DFT results

With PBEsol, we obtain for a (110) film of InSb (about 9 Å thick) a calculated minimum direct band gap of 0.860 eV. Calculations on a neutral copper-on-aluminum antisite (Cu<sub>Al</sub>) in RuCuAl<sub>4</sub> [No. 123] (supercell size: 24 atoms) with optB88-vdW yield a N(E) within ~0.4 eV of E<sub>F</sub> of 0.380 states/eV per atom. Calculations on the ReSTe(001) surface [No. 216] (10.0 Å slab) with PET-OMAD-S (machine-learned potential) yield a surface formation energy of 0.6 J/m^2. With PBE+D3(BJ), we obtain for a free-standing 2D crystal of LuTlAsCl [No. 160] (thickness of 2 layers) (remark: doubtful) an electron affinity χ of 4.0 eV. Calculations on niobium at the titanium position (Nb<sub>Ti</sub>) in Hf<sub>2</sub>TiC<sub>3</sub> [No. 164] (1 out of 4) with PBE yield an energy of substitution of 0.1 eV. With PBE, we obtain for Na5ReO6 [C2/m] (remark: doubtful: it includes the strain energy of another functional's geometry) a formation enthalpy of -1.7 eV/atom. Calculations on selenium at the chlorine position (Se<sub>Cl</sub>) in SiPCl [No. 1] (1 out of 10) with PBE+D3(BJ) yield an energy of substitution of 0.9 eV. Calculations on the Co<sub>2</sub>NiSi<sub>6</sub>(100) surface [No. 139] (7.5 Å slab) with PBEsol yield a surface formation energy of 1.9 J/m^2. Calculations on Sb<sub>4</sub>Se<sub>3</sub>STe<sub>2</sub> [No. 6] with PET-MAD-S 1.6+D3(BJ) (machine-learned potential) yield a shear modulus (VRH average) of 19.24 GPa, a VRH-averaged elastic modulus E of 48.42 GPa, a maximum zone-centre phonon frequency ω<sub>max</sub> of the modelled cell of 244.8 cm⁻¹, a formation energy referenced to the R-3m phases of Sb<sub>2</sub>Se<sub>2</sub>Te and Sb<sub>2</sub>S<sub>2</sub>Te of 0.095 meV atom⁻¹ and a Poisson's ratio (Voigt–Reuss–Hill average) of 0.258. With PBEsol, we obtain for Sc<sub>3</sub>Ta<sub>3</sub>Ga<sub>2</sub>N<sub>2</sub> [No. 38] an atomic volume of 15 Å3/atom. Calculations on a free-standing 2D crystal of PtS<sub>2</sub> [No. 164] (thickness of 3 layers) with HSEsol yield a calculated band gap E<sub>g</sub> of 1.0 eV. When PtS2 (1T layered, P-3m1) is measured, the band gap is 1.03 eV (few layers, film, 3.8 nm, 77 K, STS). Calculations on iodine at the sulfur position (I<sub>S</sub>) in MoVS<sub>2</sub>Se<sub>2</sub> [No. 187] (1 out of 8) with PBE+D3(BJ) yield a total magnetic moment per cell of 0.000 Bohr magnetons and a largest atomic spin magnetic moment of 0.000 Bohr magnetons.